{"formula": "PbSn4Te5", "sg": "I4/mmm", "xc": "DFT (PBEsol)", "volume [Å^3/atom]": 31.6}
{"formula": "AuBr", "sg": "Fm-3m", "xc": "r2SCAN meta-GGA", "remark": "doubtful", "volume [Å^3/atom]": 23.7, "measured": "AuBr (I41/amd): volume = 27.85 Å³/atom (diffraction)"}
{"formula": "NaH₂OCl", "sg": "Cmcm", "case": "external pressure of 3 GPa", "xc": "DFT (PBEsol)", "volume [Å^3/atom]": 12.4}
{"formula": "MgZnO2", "sg": "P3m1", "case": "-0.5% uniaxial strain along [1-100]", "xc": "RPBE", "volume [Å^3/atom]": 12.7}
{"formula": "MnFeO3", "sg": "R3c", "xc": "SevenNet-0 (machine-learned potential)", "remark": "not the ground state", "volume [Å^3/atom]": 10.6}
{"formula": "CdBe₃O₄", "sg": "Pm", "case": "(001)-plane biaxial strain: -1.5%", "xc": "DFT (PBEsol)", "volume [Å^3/atom]": 9.3}
{"formula": "ordered Hf₀.₅Zr₀.₅O₂", "sg": "P2₁", "xc": "CHGNet 0.3.0 (machine-learned potential)", "volume [Å^3/atom]": 11.5}
{"formula": "Hf₅CN₄", "sg": "R3̄m", "xc": "DFT (PBEsol)", "volume [Å^3/atom]": 11.6}
{"formula": "ordered Ba₀.₅Sr₀.₅Zr₀.₅Hf₀.₅O₃", "sg": "Pmmm", "xc": "DFT (PBEsol)", "volume [Å^3/atom]": 14.2}
{"formula": "Ruddlesden-Popper Zr₂Ba₃S₇", "sg": "I4/mmm", "case": "(001)-plane biaxial strain: -2.4%", "xc": "DFT (PBE)", "volume [Å^3/atom]": 26.1, "measured": "unstrained Zr2Ba3S7 (I4/mmm): volume = 26.55 Å³/atom (295 K, diffraction)"}
{"formula": "TiO₂", "sg": "P4₂/nmc", "xc": "DFT (PBE)", "volume [Å^3/atom]": 10.2, "measured": "TiO2 (P42/mnm): volume = 10.41 Å³/atom (diffraction)"}
{"formula": "ordered Ta₀.₄Nb₀.₆N", "sg": "C2/m", "case": "external pressure of 4 GPa", "xc": "DFT (PBEsol)", "volume [Å^3/atom]": 10.4}
{"formula": "fluorite-type Al₂Au", "xc": "MS2", "volume [Å^3/atom]": 18.1, "measured": "volume = 18.00 Å³/atom (diffraction)"}
{"formula": "cubic PbTiO3", "sg": "Pm-3m", "xc": "DFT-LDA", "volume [Å^3/atom]": 11.7, "measured": "PbTiO3 (P4mm): volume = 12.67 Å³/atom (158 K, diffraction)"}
{"formula": "SnSb₂Se₂Te₂", "sg": "R3m", "case": "under uniaxial strain of +3% in the [11̄00] direction", "xc": "rev-vdW-DF2", "volume [Å^3/atom]": 30.0}
{"formula": "Cu₂CdAuCe₄", "sg": "Pmmm", "xc": "DFT (PBE)", "volume [Å^3/atom]": 22.6}